crystal; symmetry; system; theory; remark; result; measured
VPd3; #194; +1.5% biaxial (0001) strain at constant perpendicular cell length; DFT-r2SCAN; doubtful; "orbital moment of the most magnetic element 0.011 μB; strain energy 7.226 meV atom⁻¹; half-trace of the in-plane stress tensor (compression negative) 4.633 GPa"; -
Lu3In5; #65; -; DFT-r2SCAN; -; Debye temperature derived from elastic moduli 217.8 K; -
hexagonal tungstic oxide; #191; (11-20)-plane biaxial strain: +1%; DFT-HSE06; -; computed energy band gap 1.7 eV; WO3 (P6/mmm): band gap 2.81 eV (nanostructure, UV-vis diffuse reflectance)
vacancy-ordered double perovskite cesium hexabromoplatinate; -; -; DFT-HSE06; -; computed energy band gap 2.4 eV; optical gap 1.88 eV (powder)
ordered Si0.4Ge0.6; #160; at 1.5 GPa; DFT-r2SCAN; -; computed energy band gap 0.7 eV; Si0.4Ge0.6 (alloy, amorphous): optical gap 1.53 eV (film, hydrogenated (about 10 at.% H), E04 gap (absorption 10^4 cm-1), photothermal deflection spectroscopy)
SrCaIn2Al2Te8; P422; -; mBJ; -; hole eff. mass (directional harmonic avg.) 0.633 m_e; -
Mn2Rh3Sb; #164; (0001)-plane biaxial strain: -1.5%; AM05; -; magnetization M 1.5 μB per atom; -
ScNi3Ga2; P63/mmc; -; DFT-PBEsol; -; formation enthalpy -0.6 eV atom⁻¹; -
Sr2PdCd; #123; -; vdW-DF2; -; V/N 31 Å³/atom; -
PdAl2; #225; at 16 GPa; PET-MAD-S 1.6 (machine-learned potential); -; V/N 15 Å³/atom; -
TaCo6Cu; P4/mmm; +3% uniaxial strain along [001], other dimensions held; DFT-r2SCAN; -; magnetization M 1.0 μB per atom; -
strontium plumbate; #140; fixed SrRuO3 cell; HSE12s; -; computed energy band gap 2.4 eV; unstrained SrPbO3 (Pnma): band gap 1.76 eV (optical)
Heusler MnCo2Si; Fm-3m; -2% biaxial strain in the (111) plane; PET-OMat-S (machine-learned potential); -; V/N 11 Å³/atom; unstrained MnCo2Si (Fm-3m): volume 11.09 Å³/atom (diffraction)
Pt2CuAl; P2/m; -; DFT-r2SCAN; -; formation enthalpy -0.5 eV atom⁻¹; -
Fe7Ni2; #162; -; MACE-MPA-0 (machine-learned potential); -; V/N 12 Å³/atom; -
ScSbSe3; -; freestanding sheet, isotropic in-plane strain of +0.8%; DFT-HSE06; doubtful; electron affinity χ 5.1 eV; -